Calculated properties

AlSbO4 [Cmmm, orthorhombic] by r2SCAN -> V/N 10.2 A^3/atom
MgCd3Ge2Te3Se3 [R3m] by r2SCAN+rVV10 -> V/N 28.5 A^3/atom
InGa2N3 (indium gallium nitride) [Cc, monoclinic] by r2SCANh -> V/N 12.5 A^3/atom
Al5Pb2Te2 [P4/m] by r2SCAN+rVV10 -> V/N 24.6 A^3/atom
LN-type ZnTiO3 by r2SCAN -> V/N 10.2 A^3/atom
intermetallic Nb2VBi [P42/mmc, tetragonal] by r2SCAN -> V/N 18.4 A^3/atom
CsTaW6SbO24(NO2) [R3, rhombohedral] by r2SCAN+U -> V/N 15.3 A^3/atom
Y2O2Te [I4/mmm, tetragonal] by r2SCAN -> V/N 19.2 A^3/atom
Ba2LaGaSe5 (barium lanthanum gallium selenide) [Ima2, orthorhombic] by SCAN -> V/N 29.1 A^3/atom
PbLaInTe3 [Imm2] by r2SCAN+rVV10 -> V/N 35.2 A^3/atom
K2CuAuS4 (potassium copper gold sulfide) [Amm2, orthorhombic] by r2SCAN -> V/N 30.5 A^3/atom
PbCdSiS4 [Fdd2, orthorhombic] by r2SCAN+rVV10 -> V/N 23.6 A^3/atom
CaGaF5 [C2/c], no spin by r2SCAN+U -> V/N 14.0 A^3/atom
intermetallic Zr3Ti2Rh3 [P63/mcm, hexagonal] by r2SCAN -> V/N 17.8 A^3/atom
La4Ga6O15 [Cm] by r2SCAN -> V/N 13.5 A^3/atom; vs experiment: La4Ga6O15 (Ima2): volume 13.54 Å³/atom (293 K, diffraction)
intermetallic Cs3Ag [P-6m2, hexagonal] by r2SCAN -> V/N 92.1 A^3/atom
ScTiH4 (scandium titanium hydride) [R-3m, rhombohedral] by rev-vdW-DF2 -> V/N 8.0 A^3/atom
3R-TaS2 by rev-vdW-DF2 -> V/N 19.4 A^3/atom; vs experiment: TaS2 (Fmm2): volume 35.06 Å³/atom (diffraction)
Sr4Al2TaNbO12 [P4/mmm, tetragonal] by HSE06 -> V/N 11.8 A^3/atom
Ba2NiTiO5 (barium nickel titanium oxide) [P4/mmm, tetragonal] by r2SCAN+rVV10 -> V/N 13.3 A^3/atom
SOF2 [Cm, monoclinic] by r2SCAN+rVV10 -> V/N 15.9 A^3/atom
KTP-type TlTiO(AsO4) by r2SCAN -> V/N 14.9 A^3/atom
GaSiCN [P3m1, trigonal] by r2SCAN -> V/N 10.8 A^3/atom
TlBiSe2 (thallium bismuth selenide) [R-3m, rhombohedral] by r2SCAN+rVV10 -> V/N 29.7 A^3/atom